Calculated properties

* Na2SiAs2 (space group Ibam, No. 72): r2SCAN bulk modulus 30 GPa
* CaB2S4 (space group Pbcn, No. 60): r2SCAN formation energy -1.0 eV per atom
* ZnPd12Ni3 (space group P4/mmm, No. 123): r2SCAN volume 14 Å³ per atom
* Tm6BaGe7O24 (space group P21/m, No. 11): r2SCAN volume 14 Å³ per atom; vs measured: volume 13.91 Å³/atom (298 K, diffraction)
* manganese antimonate (space group P321, No. 150): r2SCAN+U shifted to the HSE06 gap refractive index at long wavelengths 1.97, electronic permittivity 3.87, refractive index at 589 nm 2.02, birefringence at long wavelengths 0.041, birefringence at 589 nm 0.039, onset of direct absorption at 1 per μm 3.00 eV
* AlCoCa2O5 (space group P1, No. 1): r2SCAN+U elastic constant (C24) 2.6 GPa, elastic constant (C25) -0.6 GPa, elastic constant (C26) 0.9 GPa, elastic constant (C34) 2.4 GPa, elastic constant (C35) -0.4 GPa, elastic constant (C36) 5.4 GPa
* tetragonal Ni2BaP4: r2SCAN resistivity times mean free path along worst axis 21.1 ×10⁻¹⁶ Ω m²
* Rb4GeP4S12 (space group C2/c, No. 15): r2SCAN+rVV10 bulk modulus 15 GPa
* GaCu6Ge (space group Pmm2, No. 25): r2SCAN formation energy 0.0 eV per atom
* GeF2 (space group P212121): r2SCAN+rVV10 formation energy -2.2 eV per atom; vs measured: formation enthalpy -157.35 kcal/mol, or -2.2745 eV/atom (298 K)
* Hf2Te3 (space group P21/m, No. 11): r2SCAN+rVV10 resistivity times mean free path along worst axis 273 ×10⁻¹⁶ Ω m²
* Sc3CF3 (space group R-3, No. 148): r2SCAN+rVV10 bulk modulus 78 GPa